1. Hf1 In2 O7 Si1 (space group Cm): DFT (r2SCAN) V/N 13.5 Å³ per atom
2. LaRhGe3 (space group I4mm): DFT (r2SCAN) V/N 19.8 Å³ per atom
3. Ca2 N2 Zn1 (space group I4/mmm): MACE-MPA-0 (machine-learned potential) V/N 16.3 Å³ per atom; vs observed: volume 16.26 Å³/atom (diffraction)
4. PdNi4 (space group R-3m): MEAM (force field) V/N 11.9 Å³ per atom
5. Ge2 Hf1 Si2 Ti1 (space group C2): DFT (PBE) V/N 16.2 Å³ per atom
6. O8 Sn1 Ti3 (space group C222): rigid-ion Morse (force field) V/N 11.9 Å³ per atom
7. WMoSe4 (space group C2/m): CHGNet 0.3.0+D3(BJ) (machine-learned potential) V/N 19.9 Å³ per atom
8. In4AsP2Sb (space group P-42m): PET-MAD-S 1.6 (machine-learned potential) V/N 28.5 Å³ per atom
9. As1 S2 Se1 Tl3 (space group Cm): DFT (PBEsol) V/N 26.5 Å³ per atom
10. Mg1 Sn1 (space group Pmmn): DFT-LDA V/N 23.1 Å³ per atom
11. CoNiGeSi (space group P21): DFT (PBEsol) V/N 11.5 Å³ per atom
12. ordered Ta1.5Nb1.5Sn (space group Pmm2): DFT (PBEsol) V/N 18.2 Å³ per atom
13. zincblende indium mononitride: DFT (PBE) V/N 16.1 Å³ per atom; vs observed: InN (P63mc): volume 15.39 Å³/atom (diffraction)
14. ordered Mg0.75Cd0.25O (space group Pm-3m): PET-OMat-S (machine-learned potential) V/N 11.0 Å³ per atom
15. Ga2Al2GeO8 (space group C2/m): MACE-MPA-0 (machine-learned potential) V/N 10.6 Å³ per atom
16. YInAl2O6 (space group R3): DFT (PBE) V/N 11.2 Å³ per atom
17. Li2 Nb1 O6 Ta1 (space group R3): CHGNet 0.3.0 (machine-learned potential) V/N 11.6 Å³ per atom
18. iron monoboride (space group Pnma): PET-OMat-S (machine-learned potential) V/N 8.0 Å³ per atom; vs observed: volume 8.23 Å³/atom (300 K, diffraction)
19. ordered Sc0.5In0.5N (space group Pmmn): PET-OMAD-S (machine-learned potential) V/N 11.8 Å³ per atom
20. Lu4 O5 S1 (space group C2): DFT (PBEsol) V/N 14.9 Å³ per atom
21. Ti4MoW3C4N4 (space group P3m1): DFT (PBE) V/N 10.3 Å³ per atom
22. Fe3 Mo1 (space group Fm-3m): SevenNet-0 (machine-learned potential) V/N 12.3 Å³ per atom
23. ordered W0.5Mo0.5 (space group Cmmm): PET-MAD-S 1.6 (machine-learned potential) V/N 15.9 Å³ per atom
24. Al2 Ga1 In1 N4 (space group P1): DFT (PBE) V/N 12.2 Å³ per atom